First-principles data

Formula	Symmetry	System	Theory	Remark	Result	expt.
ErAlP2O8	I-4m2	-	SevenNet-0 (machine-learned potential)	-	heat of formation -2.69 eV atom⁻¹	-
M'-YTaO4	P2/c	-	HSE06	-	calculated direct gap Eg,dir 6.168 eV; hole eff. mass (directional harmonic avg.) 1.893 m_0	YTaO4 (C2/c): optical gap 5.0 eV (single crystal, absorption edge from Tauc plots of polarized transmittance)
TiNi5	Cmmm	-	optB86b-vdW	doubtful: it includes the strain energy of another functional's geometry	heat of formation -0.32 eV atom⁻¹	-
scandium gallium aluminum phosphide Sc3Ga2Al3P8	Cmm2	+0.8% biaxial strain parallel to (001)	PBEsol	-	hole eff. mass (directional harmonic avg.) 1.570 m_0; energy relative to the unstrained structure 0.659 meV atom⁻¹; direction-averaged in-plane stress σip (positive for tension) 0.638 GPa	-
GeH3BCl5PPb	P21/m	1 GPa	HSE06+D3(BJ)	doubtful	hole eff. mass (directional harmonic avg.) 2.670 m_0	-
Pt-Ni-Pd compound Pt10NiPd	P2/m	-	PBEsol	-	density of states within about 0.4 eV of the Fermi energy 1.172 states/eV per atom; electron spin polarization in an energy window around EF -4.02 %; largest atomic spin magnetic moment 0.362 Bohr magnetons	-
infinite-layer YNiO2	P4/mmm	-	LDA	-	volume per atom 10.8 Å³ per atom	-
tungsten gallium chloride WGaCl6	F-43m	-	PET-MAD-S 1.6 (machine-learned potential)	without LO-TO splitting	highest phonon wavenumber at q = 0 (without LO–TO splitting) 384 cm⁻¹	-
Sr-Ni-Pd-In compound Sr4Ni3PdIn4	Pm	-	MGGAC	-	density of states within about 0.4 eV of the Fermi energy 0.609 states/eV per atom	-
IrPt4Ni3Si4	Pm	-	r2SCAN	-	volume per atom 13.0 Å³ per atom	-
RbKHgTe	F-43m	-	r2SCAN	-	hole eff. mass (directional harmonic avg.) 0.636 m_0; shear modulus (VRH average) 9.38 GPa; Young's modulus (Voigt–Reuss–Hill average) 23.53 GPa; c11 25.72 GPa; c12 11.09 GPa	-
EuGe2-type barium disilicide	-	-	WC	-	density of states within about 0.2 eV of the Fermi energy 0.330 states/eV per atom; avg. Fermi velocity vF 5.675 10⁵ m/s	-